{"compound": "rhombohedral germanium telluride", "measured": "GeTe (Fm-3m): volume 27.16 Å³/atom (diffraction)", "method": "PBEsol", "volume [Å³/atom]": 26.2}
{"compound": "Ba2TiSnO6", "space_group": "P4mm", "system": "+1.5% uniaxial strain along [110]", "method": "PBEsol", "lattice constant a [Å]": 5.749, "lattice constant c [Å]": 4.116, "density [g/cm³]": 6.558, "mean distance to the nearest neighbour [Å]": 2.137, "shortest distance from O to its first shell of neighbours [Å]": 1.819, "longest distance from O to its first shell of neighbours [Å]": 2.107}
{"compound": "W2MoSi6", "space_group": "C222", "system": "-0.5% uniaxial strain along [001]", "method": "PBE", "energy relative to the unstrained cell [meV/atom]": 0.380, "uniaxial stress, positive in tension [GPa]": -1.721}
{"compound": "magnesium chloride", "space_group": "P42/mnm", "system": "-2% biaxial strain in the (001) plane", "method": "PBEsol", "hole mass (harmonic mean over directions) [m_e]": 1.452}
{"compound": "thortveitite-type indium disilicate", "system": "-1.2% uniaxial strain along [100]", "method": "PBE+D3", "remark": "doubtful", "hole mass (harmonic mean over directions) [m_e]": 2.146}
{"compound": "HfAu2", "space_group": "I4/mmm", "system": "at 8 GPa", "method": "PBEsol", "lowest optical phonon at the zone centre (negative if imaginary) [cm⁻¹]": 112.0}
{"compound": "YSc2In2N5", "space_group": "Cm", "system": "+2% biaxial strain in the (001) plane", "method": "PBE", "calculated band gap [eV]": 1.21}
{"compound": "ordered In0.25Ga0.75Te0.25Se0.75", "space_group": "P3m1", "method": "PBE+D3(BJ)", "formation energy [eV/atom]": -0.45}
{"compound": "ordered Ga0.75Al0.25P0.75Sb0.25", "space_group": "Amm2", "method": "PBE", "bulk modulus [GPa]": 65}
{"compound": "PtNiSi2", "space_group": "Pmn21", "method": "PBEsol", "lattice constant a [Å]": 3.495, "lattice constant b [Å]": 5.339, "lattice constant c [Å]": 5.755, "density [g/cm³]": 9.585, "mean distance to the nearest neighbour [Å]": 2.343, "shortest distance from Si to its first shell of neighbours [Å]": 2.340}
{"compound": "Ir2FeSn", "space_group": "Fm-3m", "method": "r2SCAN", "remark": "doubtful: it includes the strain energy of another functional's geometry", "formation energy [eV/atom]": -0.01}
{"compound": "Cr2Te2P", "system": "sheet", "method": "WC", "remark": "not the ground state", "work function [eV]": 4.85}
{"compound": "CaTiGa4", "space_group": "P6/mmm", "method": "PBEsol", "remark": "doubtful", "density of states within about 0.2 eV of the Fermi level [states/eV per atom]": 0.647}
{"compound": "MoSSe", "space_group": "Cm", "method": "PBE+D3(BJ)", "lattice constant a [Å]": 25.49, "lattice constant b [Å]": 3.212, "lattice constant c [Å]": 5.559, "density [g/cm³]": 6.189, "mean distance to the nearest neighbour [Å]": 2.441, "β of the conventional cell [°]": 102.5}
{"compound": "ZrSnS4", "system": "ultrathin sheet, -0.5% biaxial strain in its plane", "method": "HSE06@PBE", "electron affinity [eV]": 6.06}
{"compound": "titanium orthosilicate", "space_group": "F-43m", "method": "PBE", "lowest optical phonon at the zone centre (negative if imaginary) [cm⁻¹]": 35.13}
{"compound": "4H-silicon carbide", "system": "at 12 GPa", "measured": "SiC (4H, P63mc) at ambient pressure: band gap 3.23 eV (300 K)", "method": "GW (G0W0@PBE)", "calculated band gap [eV]": 3.16}
{"compound": "K2FeNiF6", "space_group": "Pbam", "method": "PBE+U", "lattice constant a [Å]": 5.805, "lattice constant b [Å]": 5.808, "lattice constant c [Å]": 8.322}
{"compound": "BeSc2P2S", "space_group": "P-6m2", "system": "at 6 GPa", "method": "PET-MAD-S 1.6+D3(BJ) (machine-learned potential)", "volume [Å³/atom]": 19.4}
{"compound": "MoPdSi", "space_group": "F-43m", "method": "PET-OMat-S (machine-learned potential)", "volume [Å³/atom]": 17.2}
{"compound": "TiW2NbSi4", "space_group": "Pmm2", "system": "+1% uniaxial strain along [010]", "method": "BLYP", "remark": "doubtful: it relaxed to a cell whose proportions differ from the given one's by over 8%", "density of states within about 0.2 eV of the Fermi level [states/eV per atom]": 0.569, "energy relative to the unstrained cell [meV/atom]": 0.312, "uniaxial stress, positive in tension [GPa]": 0.546}
{"compound": "ordered Mg0.5Zn0.5Te", "space_group": "P3m1", "method": "LDA", "calculated smallest direct gap [eV]": 1.500}
{"compound": "MoSeTe", "space_group": "P63mc", "method": "PBE+D3(BJ)", "mean electron effective mass [m_e]": 0.48}
{"compound": "ordered In0.4Ga0.6P", "space_group": "R3m", "measured": "In0.4Ga0.6P (alloy, F-43m): band gap 1.85 eV (approximate; 30-35 nm film made by In ion implantation of GaP(111) and annealing)", "method": "optB88-vdW", "calculated band gap [eV]": 0.70}
{"compound": "h-BN", "space_group": "P63/mmc", "system": "+2% biaxial strain in the (0001) plane", "measured": "BN (hexagonal (layered), P63/mmc): smallest direct gap 6.42 eV (film, 300 K, photocurrent excitation spectroscopy)", "method": "rSCAN", "calculated smallest direct gap [eV]": 3.974}
{"compound": "Zr2Sn3Se10", "space_group": "C2/m", "system": "+3% biaxial strain in the (100) plane", "method": "PBE+D3(BJ)", "density of states within about 0.4 eV of the Fermi level [states/eV per atom]": 0.270, "energy relative to the unstrained cell [meV/atom]": 11.17, "mean in-plane stress, positive in tension [GPa]": 2.259}
{"compound": "PbSn", "space_group": "I-4m2", "system": "at 2 GPa", "method": "PET-OMat-S (machine-learned potential)", "volume [Å³/atom]": 29.7}
{"compound": "HfSTe", "system": "ultrathin sheet", "method": "LDA", "work function [eV]": 5.17}
{"compound": "HfNbO4", "space_group": "I41/amd", "method": "RPBE", "remark": "doubtful", "density of states within about 0.4 eV of the Fermi level [states/eV per atom]": 0.622}
{"compound": "MnHg2Te3", "space_group": "Cm", "method": "optB86b-vdW+U", "calculated band gap [eV]": 0.16}
{"compound": "ordered In0.5Ga0.5Se", "system": "ultrathin sheet, -0.75% biaxial strain in its plane", "method": "PBE", "calculated band gap [eV]": 1.50}
{"compound": "CuScF4", "space_group": "R-3m", "method": "SevenNet-0 (machine-learned potential)", "volume [Å³/atom]": 12.5}